Computed values

formula; symmetry; case; functional; mean atomic volume [Å3/atom]; expt.
Cd5ZnS4Te2; Cm, monoclinic; -; Stillinger-Weber (force field); 26.8; -
VMo3; Fm-3m; -; PET-OMAD-S (machine-learned potential); 14.7; -
Rb2HfI6; R-3, rhombohedral; -; PET-OMat-S+D3(BJ) (machine-learned potential); 41.8; -
Al5PBi2Sb2; Imm2, orthorhombic; -; DFT (LDA); 27.4; -
MoCo2; Cmcm, orthorhombic; 10 GPa; HISS+SOC; 11.4; -
Hf4O; Pm-3m, cubic; -; MACE-MPA-0 (machine-learned potential); 18.0; -
AuFeO2; R-3m; -; DFT-HSE06; 12.5; -
Zr6NiIn2; P-62m; -; DFT-HSE06; 21.6; -
ZrPdSn; F-43m, cubic; +1% (111) biaxial strain; SCAN0; 21.2; unstrained ZrPdSn (F-43m): volume 21.05 Å³/atom (diffraction)
Ba2MnH7; Cm, monoclinic; -; DFT-PBEsol; 12.7; -
MgAg2SiS4; P-42m; -; DFT-r2SCAN; 21.6; -
ordered Si0.5Ge0.5; P-6m2, hexagonal; 6 GPa; DFT-HSE06; 20.0; -